* intermetallic Co2Ni8Pt (space group C2/m): DFT-r2SCAN K0 224 GPa
* niobium nickel aluminum germanide Nb3NiAl3Ge2 (space group P-62m): DFT-r2SCAN average partial charge on niobium by Bader partitioning 0.77 e, average partial charge on nickel by Bader partitioning -3.01 e, average partial charge on aluminum by Bader partitioning 1.59 e, average partial charge on germanium by Bader partitioning -2.03 e
* potassium lithium silver fluoride K2LiAgF6 (space group Fm-3m): DFT-r2SCAN electron effective mass for density of states calculations 4.9 mₑ, conduction band effective density of states Nc at 300 K 2.7e+20 cm⁻³, splitting between the lowest CB and the next like-spin CB 0.09 eV, valence-band hole effective mass 3.0 mₑ, DOS effective mass m*_DOS (holes) 4.6 mₑ, effective density of states at the valence band edge at 300 K 2.5e+20 cm⁻³
* delafossite LuAgO2: DFT-r2SCAN K0 123 GPa
* C6H4N3NaO3S (space group P21/c): r²SCAN+rVV10 shifted to the HSE06 gap n(0) 1.76, electronic dielectric constant 3.11, refractive index n (λ = 589 nm) 1.82, zero-frequency electronic birefringence Δn(0) 0.353, Δn(589 nm) 0.421, Abbe coefficient 18
* potassium thallium indium bromide K2Tl3InBr6 (space group C2/m): r²SCAN+rVV10 shifted to the HSE06 gap photon energy hν at the 1 per micron onset of direct absorption 2.82 eV, calculated absorption onset energy minus bandgap 0.01 eV, photon energy hν at the 10 per micron onset of direct absorption 3.69 eV, direct absorption coefficient at 589 nm 0.00 per μm, maximum theoretical PV efficiency for a 0.5-micrometer-thick absorber (direct absorption only) 6.7 %
* intermetallic RuRh5Pd2 (space group I4/mmm): DFT-r2SCAN calculated Eg 0.00 eV
* intermetallic La6Rh4Pd (space group I-42m): DFT-r2SCAN La 5d electron count per atom (filled states) 2.1, barycentre of the filled part of the La 5d band referenced to the Fermi energy -2.11 eV, La 4f electron count per atom (filled states) 0.2, barycentre of the filled part of the La 4f band referenced to the Fermi energy -2.00 eV, Rh 4d electron count per atom (filled states) 8.4, barycentre of the filled part of the Rh 4d band referenced to the Fermi energy -2.34 eV
* praseodymium palladium silicide PrPd2Si2 (space group I4/mmm): DFT-r2SCAN unscreened Drude plasma energy 5.52 eV, smallest principal Drude plasma energy ħω_p 4.78 eV, lowest-energy plasmon 14.45 eV, negative of the ratio of the real to the imaginary part of the permittivity at 633 nm 0.46, solar-weighted absorptance of an optically thick sample 40 %, daylight transmittance of a 10 nm film 46 %
* cesium yttrium manganese telluride CsYMnTe3 (space group Cmcm): r²SCAN+rVV10 shifted to the HSE06 gap calculated absorption onset energy minus bandgap 0.22 eV, photon energy hν at the 10 per micron onset of direct absorption 2.66 eV, direct absorption coefficient at 589 nm 0.00 per μm, maximum theoretical PV efficiency for a 0.5-micrometer-thick absorber (direct absorption only) 12.2 %
* C7H8AgN3O4 (space group P-1): r²SCAN+rVV10 shifted to the HSE06 gap n(0) 1.80, electronic dielectric constant 3.25, refractive index n (λ = 589 nm) 1.85, zero-frequency electronic birefringence Δn(0) 0.280, Δn(589 nm) 0.321, Abbe coefficient 22
* rubidium neodymium terbium sulfide Rb2NdTbS4 (space group P2/m): r²SCAN+rVV10 (remark: 4f levels left out) calculated minimum direct band gap 2.53 eV
* intermetallic RuRhPt2 (space group R3m): DFT-r2SCAN average partial charge on ruthenium by Bader partitioning 0.24 e, average partial charge on rhodium by Bader partitioning 0.04 e, average partial charge on platinum by Bader partitioning -0.14 e
* thallium plutonium chloride Tl2Pu2Cl7 (space group Cmmm): r²SCAN+U volume 30.9 Å3/atom
* Ba4SrAu2O8 (space group I4/mmm): r²SCAN shifted to the HSE06 gap photon energy hν at the 1 per micron onset of direct absorption 3.73 eV, calculated absorption onset energy minus bandgap 0.94 eV, photon energy hν at the 10 per micron onset of direct absorption 4.46 eV, direct absorption coefficient at 589 nm 0.00 per μm, maximum theoretical PV efficiency for a 0.5-micrometer-thick absorber (direct absorption only) 1.0 %
* Rb3Ga(IO3)6 (space group P-1): DFT-r2SCAN minimum iodine–oxygen bond distance d_min 1.80 Å, minimum gallium–oxygen bond distance d_min 1.97 Å, minimum rubidium–oxygen bond distance d_min 2.78 Å
* calcium rhodium boride CaRhB (space group P4/nmm): r²SCAN+rVV10 product of resistivity and electron mean free path along the least favourable axis 94.8 ×10⁻¹⁶ Ω m²
* Cs3KTe2O8 (space group P-3m1): DFT-r2SCAN energy separation ΔE to the next valence band 0.00 eV
* SbO2 (antimony dioxide) (space group Pna21): DFT-HSE06 calculated Eg 3.29 eV; vs experimental value: band gap 3.26 eV (powder, UV-vis absorption at room temperature)
* Pt5AlSi (space group P4/mmm): DFT-r2SCAN volume-normalised absorption cross-section of a small spherical particle in water over 400–700 nm 11 μm²/μm³, volume-normalised absorption cross-section of a small spherical particle in water over 700–1350 nm 3.4 μm²/μm³
* intermetallic Hf2MnNi3 (space group P63/mmc): DFT-r2SCAN magnitude of ms(Mn) with SOC 3.15 μB, magnitude of ms(Ni) with SOC 0.32 μB
* Zr2MnCoIr2Al2 (space group P-4m2): DFT-r2SCAN μ0M 0.19 T, spin polarization at the Fermi level 11 %
* manganese nickel gallium nitride Mn2NiGaN (space group P4/mmm): DFT-r2SCAN volume dependence of the magnetic moment, ∂ln m/∂ln V 0.87, bulk modulus 146 GPa
* Cs3BaGe2Br9 (space group P-3m1): r²SCAN+rVV10 energy separation ΔE to the next valence band 1.49 eV